DFT results

Q: What does HSE06 give for V3Mo2 [R-3m] (-0.75% uniaxial strain along [0001])?
A: The theoretical band-gap energy is 0.00 eV.

Q: What does optB88-vdW give for PbHg2ZnTe2S2 [Pmm2, No. 25] (remark: doubtful: the cell and its end members may not have kept one structure)?
A: The enthalpy of mixing ΔH_mix from the Pmm2 end members PbHg2ZnTe4 and PbHg2ZnS4 is 60.16 meV per atom.

Q: What does mBEEF give for BaSr2Zr3O9 [P4/mmm, No. 123]?
A: The theoretical smallest valence-to-conduction band gap at the same k-point is 4.185 eV.

Q: What does HSE12s give for Cu3Pd [R-3m, No. 166]?
A: The average volume per atom is 13.1 A^3/atom.
In the lab, Cu3Pd (P4/mmm) shows a volume of 12.50 Å³/atom (diffraction).

Q: What does r2SCAN give for BaCdOTe [P63mc]?
A: The frequency of the lowest Γ-point optical mode (negative values denote imaginary frequencies) is 35.88 cm^-1, the mean phonon thermal conductivity κ_ph at a temperature of 300 K is 2.626 W/(m·K), the phonon thermal conductivity perpendicular to the c-axis at 300 K is 3.209 W/(m·K), the κ_ph ∥ c at 300 K is 1.461 W/(m·K) and the direction-averaged lattice contribution to the thermal conductivity at 300 K with every element isotopically pure is 2.649 W/(m·K).

Q: What does PBEsol give for Fe6ZnGe [P4/mmm, No. 123] (ε_biax = +1.6% in the (001) plane, all other strains zero)?
A: The density of states N(E) averaged over approximately E_F ± 0.2 eV is 0.524 states/eV per atom, the spin polarization around the Fermi energy is -16.86 %, the largest local magnetic moment (spin contribution) is 2.487 Bohr magnetons, the total energy per atom referenced to zero strain is 6.845 meV per atom and the average of the two in-plane principal stresses (tension taken as positive) is 5.985 GPa.

Task: estimate the PET-OMat-S (machine-learned potential) result for SrPdAuSiGe [C2, No. 5].
Answer: frequency of the highest optical mode at Γ in the computed cell 280.5 cm^-1 and enthalpy of mixing ΔH_mix from the I-4m2 end members SrPdAuSi2 and SrPdAuGe2 -0.301 meV per atom

Q: What does MACE-MPA-0 (machine-learned potential) give for HfZrLi2 [P4mm, No. 99] (at the lattice parameters of HfZrAg2) (remark: doubtful: it relaxed to a cell whose proportions differ from the given one's by over 8%; without LO-TO splitting)?
A: The ω_max(Γ) is 359 cm^-1.

Q: What does RS-DDH give for MgGeN2 [I-42d, No. 122] (external pressure of 9 GPa)?
A: The theoretical smallest valence-to-conduction band gap at the same k-point is 4.667 eV.
Experimentally, MgGeN2 (Pna21) has a band gap of 4.28 eV (film, optical transmittance).

Q: What does PBEsol give for Ag5Sn [R32, No. 155] (under biaxial strain of +1.2% in the (10-10) plane)?
A: The average volume per atom is 17.8 A^3/atom.

Q: What does HSE06 give for TiNbMo4 [F-43m, No. 216]?
A: The theoretical band-gap energy is 0.00 eV.

Q: What does SevenNet-0 (machine-learned potential) give for Sb2Te3 [Fdd2]?
A: The incompressibility is 16 GPa.
In the lab, Sb2Te3 (alpha, rhombohedral, R-3m) shows a bulk modulus of 36.1 GPa (powder, equation of state from earlier experiments).

Task: estimate the optB88-vdW result for B2 VRu [Pm-3m, No. 221] (+4.5% [111] uniaxial strain).
Answer: density of states N(E) averaged over approximately E_F ± 0.2 eV 1.800 states/eV per atom, ⟨v_F⟩ 2.835 10⁵ m/s, total energy per atom referenced to zero strain 19.12 meV per atom and uniaxial normal stress (compression negative) 9.338 GPa

Task: estimate the mTASK result for Na5H4F [R-3m].
Answer: theoretical band-gap energy 8.98 eV

Q: What does r2SCAN give for Zr2W3N5 [P-6m2]?
A: The ρ is 12.18 g cm⁻³, the average nearest-neighbor distance is 2.191 Å, the a-axis length is 2.935 Å, the lattice constant c is 14.70 Å and the ⟨d_NN⟩ (Zr site, 6-fold coordination) is 2.378 Å.

Task: estimate the SevenNet-l3i5 (machine-learned potential) result for MgAgSe2O6 [C2/m, No. 12] (remark: without LO-TO splitting).
Answer: ω_max(Γ) 848 cm^-1